HSE06 hybrid DFT gives KNd(CO3)2 (#7) (remark: 4f levels left out) a computed E_g (direct) of 6.48 eV and a computed band gap with SOC of 6.29 eV. HSE06 hybrid DFT predicts that RbLiMoO4 (#9) has a computed E_g (direct) of 6.16 eV. r2SCANh gives MgZn3O4 (Cm) a computed E_g (direct) of 2.74 eV, a density of 5.03 g/cm3 and an energy relative to the most stable decomposition products of 26 meV per atom. When MgZn3O4 (alloy, P63mc) is measured, the band gap is 3.83 eV (film, optical absorption). HSE06 hybrid DFT predicts that BiTiRuO6 (#149) has a computed E_g (direct) of 1.67 eV. HSE06 hybrid DFT gives Al2GeS (#122) a computed E_g (direct) of 2.13 eV, a computed band gap with SOC of 1.76 eV, a density of 3.00 g/cm3 and an energy relative to the most stable decomposition products of 47 meV per atom. HSE06 hybrid DFT predicts that Li11TiBi5 (#8) has a computed E_g (direct) of 0.72 eV and a computed band gap with SOC of 0.30 eV. HSE06 hybrid DFT predicts that AgMg2InS4 (#8) has a computed E_g (direct) of 1.74 eV, a computed band gap with SOC of 1.72 eV, a density of 3.50 g/cm3 and an energy relative to the most stable decomposition products of 32 meV per atom. HSE06 hybrid DFT predicts that Ga2AlTe3 (#12) has a computed E_g (direct) of 2.12 eV, a density of 4.48 g/cm3 and an energy relative to the most stable decomposition products of -1 meV per atom. HSE06 hybrid DFT predicts that Ti(SeO3)2 (P21/c) has a computed E_g (direct) of 4.04 eV and a computed band gap with SOC of 4.03 eV. HSE06 hybrid DFT predicts that Mg2Si2Sb3P (#5) has a computed E_g (direct) of 1.39 eV. HSE06 hybrid DFT gives SrCaGa4O8 (#44) a computed E_g (direct) of 4.72 eV and a computed band gap with SOC of 4.72 eV. HSE06 hybrid DFT gives LiPN2 (#122) a computed E_g (direct) of 6.05 eV. HSE06 hybrid DFT gives CaZnOS (P63mc) a computed E_g (direct) of 4.04 eV. Experimentally, it has an optical gap of 4.5 eV (the peak of the host exciton's band, not its onset, at 10 K, by luminescence excitation spectroscopy, on a powder). HSE06 hybrid DFT gives Cu2In2SiS6 (#9) a computed E_g (direct) of 1.69 eV. HSE06 hybrid DFT predicts that galena (PbS) has a computed E_g (direct) of 0.87 eV. As measured, PbS (Fm-3m) has a smallest direct gap of 0.41 eV (rocksalt, 300 K). HSE06 hybrid DFT predicts that InGa4Sb5 (#44) has a computed E_g (direct) of 0.65 eV and a computed band gap with SOC of 0.43 eV.